Simulation summary

compound, space group, case, method, remark, result, experimental value
Sr2CaP4, Cc, -, LDA, -, calculated widest gap near the Fermi level 0.801 eV; calculated gap between filled and empty levels 0.801 eV, -
monoclinic bis(hydrazine)manganese(II) chloride, #12, -, RS-DDH, -, calculated widest gap near the Fermi level 6.385 eV; calculated gap between filled and empty levels 6.385 eV; largest spin moment on one atom 4.591 μB, -
rhombohedral In3Ga4P3As4, #160, "neutral antisite In on the Ga sublattice (site 4 of 4), cell size N_atoms = 42", HSE06, -, calculated widest gap near the Fermi level 0.697 eV; calculated gap between filled and empty levels 0.697 eV, -
TlMnAsI6, P312, "neutral As-on-I antisite, 27-atom cell", vdW-DF2, doubtful, calculated widest gap near the Fermi level 0.291 eV, -
tetragonal In5GaP4As2, #115, "neutral vacancy on the As sublattice, cell size N_atoms = 24", HSE06, -, calculated widest gap near the Fermi level 0.689 eV; calculated gap between filled and empty levels 0.000 eV, -
orthorhombic YSc3In2N6, #38, "neutral vacancy on the N sublattice (next to 2 In, 3 Sc and 1 Y), cell size N_atoms = 24", r2SCAN+rVV10, -, calculated widest gap near the Fermi level 0.296 eV; calculated gap between filled and empty levels 0.000 eV, -
spinel GeCu2O4, I41/amd, -, HSE06, not the ground state, calculated widest gap near the Fermi level 2.961 eV; calculated gap between filled and empty levels 2.961 eV; largest spin moment on one atom 0.761 μB, "ordered moment = 0.89 μB (for Cu, roughly, at 2 K, by neutron diffraction, on a powder)"
tetragonal scheelite bismuth vanadate, #88, "Bi-site P, 1 of 4 replaced", HSE06, -, calculated widest gap near the Fermi level 2.970 eV; calculated gap between filled and empty levels 2.970 eV, -
Na2PbMnCl6, R3, "neutral Cl interstitial, 30-atom cell", r²SCAN, -, calculated widest gap near the Fermi level 1.633 eV; calculated gap between filled and empty levels 0.315 eV, -
monoclinic Na2Ga2O2SSe, #6, -, r²SCAN, -, calculated widest gap near the Fermi level 2.936 eV; calculated gap between filled and empty levels 2.936 eV, -
ramsdellite titanium dioxide, -, "Ti-site La, 1 of 8 replaced", PBEsol, doubtful, calculated widest gap near the Fermi level 2.140 eV, "undoped TiO2 (anatase, I41/amd): band gap = 3.2 eV (bulk)"
Ruddlesden-Popper Sr2TiO4, I4/mmm, "Ag substituting for Ti, 1 in 5", HSE06, doubtful, calculated widest gap near the Fermi level 1.754 eV, "undoped Sr2TiO4 (K2MgF4-type layered perovskite, I4/mmm): band gap = 3.46 eV (powder, diffuse reflectance spectroscopy)"
monoclinic Pb7S3Se4, #8, "Se-site As (site 1 of 4), 1 of 12 replaced", HSE06, -, calculated widest gap near the Fermi level 0.555 eV; calculated gap between filled and empty levels 0.000 eV, -
RbLiTe, P4/nmm, "Ba substituting for Rb, 1 in 16", HSE06, -, calculated widest gap near the Fermi level 2.827 eV; largest spin moment on one atom 0.008 μB, -
rhombohedral HfZr2S6, #148, -, r2SCAN+rVV10, -, calculated widest gap near the Fermi level 1.205 eV; calculated gap between filled and empty levels 1.205 eV, -
cubic SiC2N4, #224, -, BLYP, -, calculated widest gap near the Fermi level 4.360 eV; calculated gap between filled and empty levels 4.360 eV, -
monoclinic Sc4GaAl3N8, #8, -, HSE06, -, calculated widest gap near the Fermi level 3.810 eV; calculated gap between filled and empty levels 3.810 eV, -
monoclinic InAl3As3Sb, #6, "Al-site Be (next to 4 As), 1 of 12 replaced", PBEsol, -, calculated widest gap near the Fermi level 0.722 eV; calculated gap between filled and empty levels 0.000 eV, -
orthorhombic ordered GaP0.125As0.875, #25, -, LDA, -, calculated widest gap near the Fermi level 0.446 eV; calculated gap between filled and empty levels 0.446 eV, -
triclinic Sb2STe2, #2, "neutral vacancy on the Te sublattice (site 1 of 3), cell size N_atoms = 30", HSE06+D3(BJ), -, calculated widest gap near the Fermi level 0.497 eV; calculated gap between filled and empty levels 0.497 eV, -
monoclinic Mg3Nb2O7F, #8, large pair separation, GW (G0W0@r2SCAN), -, calculated widest gap near the Fermi level 3.007 eV; calculated gap between filled and empty levels 2.748 eV, -
monoclinic Sr2HfPtO6, #12, -, PBE0+SOC, -, calculated widest gap near the Fermi level 4.285 eV; calculated gap between filled and empty levels 4.285 eV, -
cubic Sr6GeO8, #225, -, r²SCAN, -, calculated widest gap near the Fermi level 2.079 eV; calculated gap between filled and empty levels 2.079 eV, -
chalcopyrite ZnSnP2, I-42d, "N substituting for P, 1 in 16", evGW0@r2SCAN, -, calculated widest gap near the Fermi level 0.971 eV; calculated gap between filled and empty levels 0.971 eV, "undoped ZnSnP2 (I-42d): band gap = 1.66 eV (298 K, direct)"